{"formula": "As3GaIn2", "sg": "I-4m2", "xc": "PET-OMat-S (machine-learned potential)", "atomic volume [Å³ per atom]": 27.7}
{"formula": "BiO6Pb2V", "sg": "P4/mmm", "case": "at p = 6 GPa", "xc": "DFT (PBEsol)", "remark": "not the ground state", "atomic volume [Å³ per atom]": 13.4, "experiment": "BiO6Pb2V (Pc) at ambient pressure: volume 16.36 Å³/atom (diffraction)"}
{"formula": "Co4NiGe10", "sg": "I4/mmm", "xc": "DFT (PBE)", "atomic volume [Å³ per atom]": 15.6}
{"formula": "CuTe2Y", "sg": "P3m1", "case": "(10-10)-plane biaxial strain: +1.2%", "xc": "PET-MAD-S 1.6+D3(BJ) (machine-learned potential)", "remark": "without LO-TO splitting", "highest phonon wavenumber at q = 0 (without LO–TO splitting) [cm⁻¹]": 190}
{"formula": "O9Sn3TiZr2", "sg": "Amm2", "xc": "r2SCAN+rVV10", "remark": "doubtful", "average electron effective mass [m₀]": 2.34}
{"formula": "HgMgS2", "sg": "R3m", "case": "(0001)-plane biaxial strain: +1.5%", "xc": "DFT (r2SCAN)", "lowest zone-centre optic mode frequency (negative when imaginary) [cm⁻¹]": 45.10}
{"formula": "Li6MgCl8", "sg": "Fm-3m", "case": "-1.5% biaxial strain in the (110) plane", "xc": "PET-OMAD-S (machine-learned potential)", "atomic volume [Å³ per atom]": 17.2}
{"formula": "CCrNNb", "sg": "R3m", "xc": "DFT (r2SCAN)", "net magnetization [Bohr magnetons per atom]": 0.50}
{"formula": "Cl3Cu4I", "sg": "P-43m", "case": "-3% equibiaxial strain in (111), other strain components zero", "xc": "DFT (r2SCAN)", "average nearest-neighbor distance [Å]": 2.316, "shortest I–neighbor distance in the first coordination shell [Å]": 2.489, "longest I–X distance (X = first-shell neighbor) [Å]": 2.558}
{"formula": "HfZr", "sg": "P-3m1", "case": "in the unit cell of ZrTi", "xc": "DFT (PBEsol)", "average nearest-neighbor distance [Å]": 2.996, "mean bond length between the Hf site and its 12 nearest neighbours [Å]": 3.015}
{"formula": "CuOScSe", "sg": "Pmm2", "xc": "optB88-vdW", "remark": "doubtful: the gap is so narrow that the bands may be inverted", "hole eff. mass (directional harmonic avg.) [m₀]": 1.597}
{"formula": "Mo4SSe7", "sg": "Cm", "case": "ε_[010] = +0.8%, uniaxial", "xc": "GFN1-xTB (tight binding)", "remark": "doubtful: it relaxed to a cell whose proportions differ from the given one's by over 8%", "average electron effective mass [m₀]": 1.01}
{"formula": "Al3GaN4", "sg": "Pm", "case": "ε_[100] = -2%, uniaxial", "xc": "DFT (PBE)", "longest Al–X distance (X = first-shell neighbor) [Å]": 1.911, "average transverse strain [%]": 0.408}
{"formula": "PbSnP2", "sg": "P3m1", "xc": "PBE+D3(BJ)", "atomic volume [Å³ per atom]": 30.2}
{"formula": "CuGa5S8", "sg": "P-42m", "xc": "DFT (PBEsol)", "remark": "doubtful", "theoretical min. direct gap [eV]": 1.097}
{"formula": "Ag3Al3Cu4", "sg": "P3m1", "case": "+4.5% equibiaxial strain in (0001), other strain components zero", "xc": "DFT (PBEsol)", "near-Fermi-level density of states (DOS, window half-width ≈ 0.2 eV) [states/eV per atom]": 0.273, "mean in-plane stress σ_∥ (positive = tensile) [GPa]": 8.986}